Computed values

Calculations on Cu2GeTe2S [Imm2, #44] with r2SCAN meta-GGA yield a net magnetization of 0.0 μ_B/atom.

Calculations on VCs4Cl6 [R-3c, #167] with HSE06 hybrid DFT yield a calculated energy band gap of 3.9 eV.

With r2SCAN+rVV10, we obtain for InSbBr6 [C2, #5] a V/N of 32 A^3/atom.

Calculations on Pd [Im-3m, #229] (no spin) with r2SCAN meta-GGA yield a V/N of 15 A^3/atom. Measurements on Pd (Fm-3m) find a volume of 14.75 Å³/atom (diffraction).

With r2SCAN meta-GGA, we obtain for CrNbSi [P-62m, #189] a ρ_calc of 6.52 g/cm^3, an energy above the convex hull of competing phases of 29 meV per atom, an E_coh of 5.33 eV per atom and an electronic density of states at the Fermi level N(E_F) of 0.48 per eV per atom. In the lab, it shows a density of 6.6 g/cm³ (Fe2P type, direct density measurement).

Calculations on a (301)-oriented Ni3B surface [Pnma, #62] (no spin) with r2SCAN+rVV10 yield a surface energy γ of 3.1 J m⁻².

With RPBE, we obtain for a (001)-oriented TiLuSi surface [P4/nmm, #129] (remark: on (001), next to Lu and Si) a RPBE activation energy for H2 dissociation from the gas phase of 0.429 eV, an E_TS for H2 dissociation in RPBE of 0.43 eV and a RPBE dissociative adsorption energy of H2 (adjacent fragments) of -0.09 eV.

With evGW0 from r2SCAN, we obtain for BeLi2GeO4 [I-4, #82] a smallest direct gap from eigenvalue self-consistent GW0 of 8.32 eV.

With r2SCAN+U, we obtain for W2Bi3SbO12 [P1, #1] a ρ_calc of 8.70 g/cm^3 and an energy above the convex hull of competing phases of 9 meV per atom.

With r2SCAN meta-GGA, we obtain for a (10-14)-oriented Fe9ZrHf2 surface [R-3m, #166] a work function of 3.7 eV.

With r2SCAN meta-GGA, we obtain for a (100)-oriented Zn2PtTi surface [Fm-3m, #225] a work function of 4.2 eV.

Calculations on the N_i defect in Ga2Sr2O5 [Pbca, #61] with the study of a defect (r2SCAN, against HSE06's band edges) yield a defect formation energy at mid-gap under the most favorable growth conditions of 4.74 eV and a midgap interstitial formation energy E_form relative to the elemental phase of 3.71 eV.

With r2SCAN meta-GGA, we obtain for double perovskite TiMgLa2O6 an electron self-trapping energy of 0.61 eV and an electron polaron level below the CBM of 1.51 eV.

Calculations on scheelite ZrGeO4 with HSE06 hybrid DFT yield a calculated direct band gap of 5.93 eV and a calculated E_gap with SO coupling of 5.77 eV.

Calculations on the (111) surface of Y2MgNi2 [P4/mbm] (no spin) with r2SCAN meta-GGA yield a work function of 3.4 eV.

Calculations on Al5Dy3O12 garnet with HSE06+D3 yield a V/N of 11 A^3/atom.

With r2SCAN meta-GGA, we obtain for a (21-31)-oriented IrB surface [P-6m2, #187] a surface energy γ of 2.1 J m⁻².

Calculations on Sn3Ru4Sc [I4/mmm, #139] with r2SCAN meta-GGA yield a ρ_calc of 10.29 g/cm^3, an energy above the convex hull of competing phases of -14 meV per atom, an E_coh of 5.25 eV per atom and an electronic density of states at the Fermi level N(E_F) of 0.18 per eV per atom.

Calculations on La8Sr2GeSi5O26 [P1, #1] with r2SCAN meta-GGA yield a bulk modulus B_0 of 122 GPa.

Calculations on Sn2Mg2Sb3P [C2, #5] with r2SCAN+rVV10 yield a calculated energy band gap of 0.9 eV.

With r2SCAN meta-GGA, we obtain for Cu15TiMo8O32 [P1] a V/N of 14 A^3/atom.

With r2SCAN meta-GGA, we obtain for a (110)-oriented tetragonal Mn2B surface (remark: on the second side of (110), next to Mn) an energy of dissociatively adsorbed H2O with adjacent fragments, using the r²SCAN functional of -1.99 eV.

With r2SCAN meta-GGA, we obtain for Co2Si-type Ni2Ge a ρ_calc of 9.10 g/cm^3, an E_coh of 4.65 eV per atom and an electronic density of states at the Fermi level N(E_F) of 0.506 per eV per atom.

Calculations on HfCu4Al8 [I4/mmm] with r2SCAN meta-GGA yield a V/N of 14 A^3/atom.